{"formula": "hcp Ir", "expt.": "Ir (Fm-3m): Young's modulus 510 GPa (in tension), Poisson's ratio 0.26, longitudinal speed of sound 5.38 km/s (298 K), transverse speed of sound 3.145 km/s (298 K, quasi-isotropic); Ir (fcc, Fm-3m): shear modulus 210 GPa (293 K)", "xc": "PET-OMAD-S (machine-learned potential)", "G_VRH [GPa]": 178.5, "E_VRH [GPa]": 459.8, "structural energy difference ΔE relative to the fcc phase [meV/atom]": 76.10, "Poisson's ratio (Hill)": 0.288, "longitudinal sound velocity v_l (polycrystalline) [km/s]": 5.134, "polycrystalline shear wave velocity [km/s]": 2.802}
{"formula": "LuSc3In4", "sg": "I4/mmm", "xc": "PBEsol", "calculated band-gap energy [eV]": 0.00}